First-principles data

formula; space group; system; theory; computed band gap [eV]; measured
NbTiLaKO₆; F4̄3m; uniaxial [111] strain of -0.8%; GGA-PBEsol; 0.00; -
BiLiO₂; P4mm; -; r²SCAN; 1.77; -
Sc₂PbB₂Se₇; R32; -; HSE03; 2.53; -
Cu₃AgPt; R3m; ε_biax = +3.6% in the (112̄0) plane, all other strains zero; GGA-PBE; 0.00; -
ordered Mg₀.₅Zn₀.₅O; P3m1; +3.6% (0001) biaxial strain; GGA-PBEsol; 1.53; Mg0.5Zn0.5O (alloy): band gap = 4.5 eV (film)
TlCl (thallium(I) chloride); Cmcm; -; GW (G₀W₀@PBE); 3.50; TlCl (cubic, Pm-3m): band gap = 3.2 eV
ZrTi2SnTe8; C2/m; -2.25% uniaxial strain along [010], other dimensions held; PBE+D3(BJ); 0.00; -
AlGa₄InN₆; Cm; -; HSE06@PBE; 2.94; -
orthorhombic tridymite (silica); C222₁; -; HSE06@PBE; 7.34; SiO2 (phase not stated): band gap = 9.0 eV (indirect)
CsGeCl₃ (cesium germanium trichloride); R3m; -; GW (G₀W₀@PBE); 2.52; -
ordered Sn₀.₂₅Ge₀.₁₂₅Si₀.₆₂₅; Cm; -; PW91; 0.00; -
PbInNb₆; Pm3̄; ε_biax = +3% in the (001) plane, all other strains zero; GGA-PBEsol; 0.00; -
ordered PbS₀.₅Se₀.₅; P4/nmm; sheared by +0.75% between the [100] and [001] axes; DFT-LDA; 0.00; unstrained PbS0.5Se0.5 (alloy, Fm-3m): band gap = 0.33 eV (300 K)
Au₂MgSiS₄; Pmn2₁; -; PBE0; 3.49; -
ordered Zn₀.₇₅Cd₀.₂₅Te; P6₃mc; -; HSE06@PBE; 1.98; -
cubic scandium nitride; -; -; MS2; 0.27; band gap = 0.9 eV
GeY₂Sb₂Te₇; P3m1; -1.5% (0001) biaxial strain; rev-vdW-DF2; 0.56; -
WTiO₅; Pmn2₁; sheared by +2.25% between the [010] and [001] axes; r²SCAN; 1.18; -
AgZr2; I4/mmm; -; AM05; 0.00; -
ZrSiC₂; P6₃mc; -; HSE06@PBE; 1.35; -
Pb2CuHgO4; P4/mmm; -; PBEsol+U; 0.00; -
wurtzite aluminum phosphide; -; -; WC; 1.85; AlP (phase not stated): band gap = 2.45 eV (approximate)
Al₂ScYO₆; P3̄m1; +2.4% (101̄0) biaxial strain; GW (G₀W₀@PBE); 5.65; -
Rb₅PH₂; P4/mmm; -; PBE+D3; 0.38; -
SnTiS₂Se₂; P3m1; at the lattice parameters of HfSnS₂Se₂; GW (G₀W₀@PBE); 1.00; -
Bi₃AsSe₃; R3m; -; r²SCAN; 1.19; -
SrGeTi₂O₆; P4mm; -; HSE03; 2.15; -
In2AlAs3; Imm2; -; GGA-PBE; 0.31; -
c-zirconium dioxide; -; at 6 gigapascals; DFT-LDA; 3.32; ZrO2 (cubic fluorite, Fm-3m) at ambient pressure: band gap = 5.8 eV (indirect)
2H-gallium arsenide; -; +1.5% (0001) biaxial strain; HSE; 0.87; unstrained GaAs (F-43m): band gap = 1.43 eV (bulk)
NiV2O6; P-1; -; BLYP; 0.72; -
Cu₁₀ScSr; P6/mmm; at 8 gigapascals; PBE+SOC; 0.00; -